First-principles data

Ba2ZnCdSn2 [#12]
functional: SOGGA
density of states within about 0.4 eV of the Fermi energy: 0.398 states/eV per atom

Zr5CN4 [#187]
functional: DFT (r2SCAN)
density of states within about 0.2 eV of the Fermi energy: 0.574 states/eV per atom

Na2Ca2PAs [#99]
functional: r2SCANh
computed smallest valence-to-conduction band gap at the same k-point: 2.264 eV

Mg6TeS5 [#8]
functional: DFT (r2SCAN)
maximum phonon frequency at Γ (simulation cell): 352.8 1/cm
enthalpy of mixing ΔH_mix from the F-43m end members MgTe and MgS: 25.35 meV/atom

Ba3SeO6 [#148]
functional: DFT-PBEsol
a-axis length: 6.101 angstrom
c: 14.45 angstrom
theoretical density: 6.276 g/cm3
average distance from each atom to its closest neighbor: 2.077 angstrom

B20 PtAl [#198], +0.8% biaxial strain parallel to (111)
functional: EAM (force field)
remark: without LO-TO splitting
maximum zone-center phonon frequency (no LO-TO splitting): 309 1/cm

ZrTa3B4 [#25]
functional: optB86b-vdW
remark: doubtful: it includes the strain energy of another functional's geometry
enthalpy of formation: -0.80 eV/atom

Sc2C [P-3m1]
functional: hybrid DFT (HSE06)
cell volume per atom: 18.0 Å^3/atom

HgTe [#136]
functional: PBEsol+D3(BJ)
cell volume per atom: 36.3 Å^3/atom
experiment: HgTe (F-43m): volume = 34.01 Å³/atom (diffraction)

Ca2CdBi2 [#36], in the Sr2CdBi2 lattice
functional: PET-OMat-S (machine-learned potential)
remark: without LO-TO splitting
maximum zone-center phonon frequency (no LO-TO splitting): 164 1/cm

HgSn2ZnSe4 [C2/m]
functional: DFT-PBEsol
remark: without LO-TO splitting
maximum zone-center phonon frequency (no LO-TO splitting): 159 1/cm

Ta4WTi [#123]
functional: PET-MAD-S 1.6 (machine-learned potential)
cell volume per atom: 17.5 Å^3/atom

AlBNP [P3m1], at 10 GPa
functional: hybrid DFT (HSE06)
computed smallest valence-to-conduction band gap at the same k-point: 2.477 eV

MgZn2Be3As3H3 [#146]
functional: hybrid DFT (HSE06)
density of states within about 0.4 eV of the Fermi energy: 0.085 states/eV per atom
maximum phonon frequency at Γ (simulation cell): 1532 1/cm

Au2SnSb [#166]
functional: DFT (r2SCAN)
remark: without LO-TO splitting
maximum zone-center phonon frequency (no LO-TO splitting): 113 1/cm

Al4NPSb2 [#6]
functional: DFT (r2SCAN)
density of states within about 0.2 eV of the Fermi energy: 0.100 states/eV per atom

RbKPdBr4 [Pmmm]
functional: PBEsol+DMFT
largest local d moment surviving at long times in the paramagnet: 0.019 μB
largest instantaneous d-electron local moment: 0.799 μB

Hg6S5Se [#157]
functional: Stillinger-Weber (force field)
lowest zone-center optical phonon frequency (negative if imaginary): 52.97 1/cm

Sr2IrGa [#160]
functional: r2SCAN+SOC
cell volume per atom: 33.0 Å^3/atom

Ga5PAsSb3 [#160], +1.6% biaxial strain parallel to (10-10)
functional: DFT (r2SCAN)
energy difference ΔE with respect to the unstrained lattice: 4.860 meV/atom
average in-plane stress (tensile positive): 1.896 GPa

CaLaPdZn2 [#44], +1.2% biaxial strain parallel to (100)
functional: r2SCAN+SOC
computed VBM–CBM gap: 0.00 eV

SrAlGaB2O7 [#146], (0001)-plane biaxial strain: +3%, cell clamped out of plane
functional: hybrid DFT (HSE06)
lowest zone-center optical phonon frequency (negative if imaginary): 62.26 1/cm

Y4Ir3Pd [#123]
functional: DFT (r2SCAN)
cell volume per atom: 20.2 Å^3/atom

HfNb3C4 [#221]
functional: OFR2
density of states within about 0.2 eV of the Fermi energy: 0.320 states/eV per atom